Simulation summary

According to r²SCAN+D3(BJ), CdGaIn₃O₈Zn in No. 160 has a calculated minimum vertical band gap of 1.855 eV.

According to DFT (PBEsol), iron(II) sulfide in No. 129 (at 2 gigapascals) (remark: doubtful) has an electronic density of states near the Fermi level (within about 0.2 eV) of 0.537 states/eV per atom and a Fermi velocity averaged over the Fermi surface of 3.156 10⁵ m/s.

According to WC, Hg₂PbSTe₂ in No. 156 (remark: doubtful: the gap is so narrow that the bands may be crossed or inverted) has a calculated minimum vertical band gap of 0.113 eV.

At the MACE-MPA-0 (machine-learned potential) level, CaIrO₂S in No. 123 shows a K_0 of 129 GPa.

At the DFT (PBEsol) level, Al₂Ga₂N₃Sb in No. 6 (at the lattice parameters of Ga₂Al₂N₃As) shows an electronic density of states near the Fermi level (within about 0.2 eV) of 0.162 states/eV per atom.

According to DFT (PBEsol), GePt₄Si₃ in No. 6 has a cell volume per atom of 15.3 Å³ per atom.

According to DFT (PBEsol), cubic niobium nitride has a formation energy per atom of -1.20 eV/atom. Experimentally, NbN (phase not stated) has a formation enthalpy of -59 kcal/mol (298 K).

According to r2SCAN meta-GGA, F₆PbRb₂Sn in No. 123 has a density ρ of 4.753 g/cm^3, an average nearest-neighbor distance ⟨d_NN⟩ of 2.544 angstrom, a lattice constant a of 4.748 angstrom, a c lattice constant of 9.467 angstrom and a mean distance between the rubidium site and the 12 closest atoms of 3.354 angstrom.

At the DFT (PBEsol) level, Al₂NP in No. 160 (biaxial ε_∥ = -1.5%, (0001) plane) shows an ε_zz (z normal to the (0001) plane) of 0.773 %.

According to r2SCAN meta-GGA, YCrO3 in Pnma (remark: not the ground state) has a lattice constant a of 5.548 angstrom, a b-axis lattice constant of 7.552 angstrom, a c lattice constant of 5.246 angstrom, a density ρ of 5.708 g/cm^3, an average nearest-neighbor distance ⟨d_NN⟩ of 2.037 angstrom and a shortest Y–neighbor distance in the first coordination shell of 2.230 angstrom. Experimentally, it has a = 5.522, b = 7.547, c = 5.252 Å (orthorhombic distorted perovskite, 300 K, Pnma setting, powder X-ray diffraction, on the paper's own axes) and a density of 5.746 g/cm³ (perovskite, from unit-cell volume).

According to DFT (PBE), L10 CuNi (remark: doubtful: it includes the strain energy of another functional's geometry) has a formation energy per atom of 0.08 eV/atom.

At the DFT (PBEsol) level, O₆PbSrTiZr in No. 216 (at the lattice parameters of BaSrTiZrO₆) shows a calculated minimum vertical band gap of 2.438 eV.

According to DFT (PBEsol), palladium has a K_0 of 208 GPa. In experiments on Pd (Fm-3m), the bulk modulus is 180.8 GPa (298 K, isothermal).

According to DFT (PBE), platinum has a cell volume per atom of 15.6 Å³ per atom. In the lab, it shows a volume of 15.09 Å³/atom (diffraction).

According to EAM (force field), gamma-CuTi in No. 129 (uniaxial [001] strain of -2%) has an energy difference ΔE with respect to the unstrained lattice of 0.817 meV atom⁻¹ and an applied uniaxial stress (σ > 0 for tension) of -0.920 GPa.

At the DFT (PBE) level, a sheet of GeSc2SeTe3 shows an average nearest-neighbor distance ⟨d_NN⟩ of 2.823 angstrom, a vertical distance between the top and bottom atoms of 10.69 angstrom, a lattice constant a of 4.019 angstrom and a mean distance between the scandium site and the 6 closest atoms of 2.858 angstrom.

At the MACE-MPA-0 (machine-learned potential) level, Cr₄CuS₈V in No. 216 (biaxial ε_∥ = +3%, (001) plane) (remark: not the ground state) shows a cell volume per atom of 18.3 Å³ per atom.

According to DFT-LDA, SSn₂Te in No. 166 has an arithmetic mean of the Voigt and Reuss shear moduli of 34.18 GPa, an E_Hill of 85.16 GPa, an elastic constant C11 of 100.9 GPa, an elastic constant C12 of 29.10 GPa, an elastic constant C13 of 41.26 GPa and an elastic constant C33 of 78.44 GPa.

At the DFT (PBEsol) level, lithium iron phosphate in No. 82 (moments aligned ferromagnetically) (remark: doubtful: the gap is so narrow that the bands may be crossed or inverted) shows a calculated electronic band gap of 0.12 eV.

According to PW91+U, a sheet of copper tungsten sulfide has an ionization potential (IP) of 5.95 eV.

At the PET-MAD-S 1.6 (machine-learned potential) level, Au5Sn in R32 shows a cell volume per atom of 18.6 Å³ per atom. Measurements on it find a volume of 17.88 Å³/atom (diffraction).

At the DFT (PBE) level, AsCr₂P in No. 31 (uniaxial [010] strain of +1%) shows a longest center-to-vertex distance in the P coordination polyhedron of 2.788 angstrom and an average strain perpendicular to the loading direction of -0.232 %.

According to DFT (PBEsol), In2SbCl in R-3m has a formation energy per atom of -0.26 eV/atom.

At the PBE+D3(BJ) level, AlPS2Te2 in C2 (+3% biaxial strain in the (001) plane) (remark: without LO-TO splitting) shows a highest optical phonon frequency at Γ of 513 cm⁻¹.